First-principles data

Compound & Space group & System & Method & Result & measured \\
\hline
monoclinic CoGe & C2/m & - & DFT-PBE & unit-cell edge length a 11.74 Å; b 3.761 Å; lattice parameter c 4.932 Å; density 8.138 g/cm3; average nearest-neighbour interatomic distance 2.400 Å; angle between the a and c axes of the conventional cell 99.42 ° & a = 11.65, b = 3.807, c = 4.945 Å (on the paper's own axes), density = 8.24 g/cm³ (Ni3Sn4 type, pycnometric) \\
ordered In$_{0.25}$Ga$_{0.25}$Al$_{0.5}$Sb & Cm & - & DFT-PBE & unit-cell edge length a 16.60 Å; b 4.455 Å; lattice parameter c 7.720 Å; density 4.767 g/cm3; average nearest-neighbour interatomic distance 2.712 Å; angle between the a and c axes of the conventional cell 117.7 ° & - \\
tetragonal perovskite PbVO$_3$ & - & N replacing O (1-fold site), sublattice concentration 1/18 & DFT-PBEsol & unit-cell edge length a 3.767 Å; lattice parameter c 4.605 Å; average distance from the dopant site to its nearest neighbor 1.648 Å; relative change in volume per atom -1.513 % & - \\
BiSbTe3 & - & sheet & DFT-PBEsol & unit-cell edge length a 4.292 Å; b 23.82 Å; thickness d from the bottommost to the topmost atom 3.878 Å & - \\
orthorhombic perovskite barium titanium oxide & - & -2.4% biaxial strain in the (001) plane & DFT-PBEsol & unit-cell edge length a 3.860 Å; b 5.519 Å; lattice parameter c 5.782 Å & BaTiO3 (Amm2): a = 3.99, b = 5.669, c = 5.682 Å (diffraction, on the paper's own axes) \\
LiAuO$_2$ & C2/c & Co replacing Au, doped with 25% cobalt & DFT-PBEsol & unit-cell edge length a 11.07 Å; b 3.758 Å; lattice parameter c 5.298 Å; mean dopant–neighbour distance over the 4 closest atoms 1.812 Å; relative change in volume per atom -4.845 % & - \\
Cu3Sn & P63/mmc & - & DFT-r2SCAN & unit-cell edge length a 5.522 Å; lattice parameter c 4.255 Å & - \\
ordered Mg$_{0.5}$Zn$_{0.5}$O & P3m1 & Ga replacing Zn (site 3 of 3), doped with 11.1% gallium & DFT-PBEsol & unit-cell edge length a 3.275 Å; lattice parameter c 15.45 Å; mean dopant–neighbour distance over the 4 closest atoms 1.894 Å; relative change in volume per atom 0.777 % & - \\
LiGaMo2O8 & P-1 & - & DFT-PBEsol & unit-cell edge length a 6.720 Å; b 7.155 Å; lattice parameter c 7.193 Å & a = 6.723, b = 7.098, c = 7.258 Å (single crystal, 293 K, single-crystal diffraction, on the paper's own axes) \\
CSi$_3$ & P3m1 & - & DFT-PBE & unit-cell edge length a 3.409 Å; lattice parameter c 5.922 Å; density 2.682 g/cm3; average nearest-neighbour interatomic distance 2.036 Å; average distance between C and its 4 nearest neighbours 2.013 Å & - \\
ZrTi$_2$TaSi$_8$ & Pmm2 & Sb replacing Si (site 4 of 8), doped with 12.5% antimony & DFT-r2SCAN & unit-cell edge length a 3.676 Å; b 3.695 Å; lattice parameter c 14.11 Å; mean dopant–neighbour distance over the 8 closest atoms 2.705 Å; relative change in volume per atom 6.729 % & - \\
ordered Sc$_{0.5}$In$_{0.5}$N & Pmmn & - & DFT-r2SCAN & unit-cell edge length a 3.260 Å; b 4.596 Å; lattice parameter c 6.448 Å; density 6.454 g/cm3; average nearest-neighbour interatomic distance 2.258 Å; shortest interatomic contact 2.226 Å & - \\
Pb$_3$C$_2$Ge & P3m1 & - & DFT-r2SCAN & unit-cell edge length a 3.956 Å; lattice parameter c 10.12 Å & - \\
zinc germanium nitride & P3m1 & - & DFT-PBEsol & unit-cell edge length a 3.169 Å; lattice parameter c 5.286 Å & - \\
InGaAlAs3 & Imm2 & - & DFT-PBE & unit-cell edge length a 4.160 Å; b 4.166 Å; lattice parameter c 17.68 Å; density 4.729 g/cm3; average nearest-neighbour interatomic distance 2.525 Å; shortest interatomic contact 2.494 Å & - \\
NbMoS$_4$ & P$\bar{6}$m2 & Sb replacing Nb, 1-in-4 doping, with +3% equibiaxial strain parallel to (0001) & PBE+D3(BJ) & unit-cell edge length a 3.323 Å; lattice parameter c 11.91 Å; mean dopant–neighbour distance over the 6 closest atoms 2.611 Å; relative change in volume per atom 0.234 % & - \\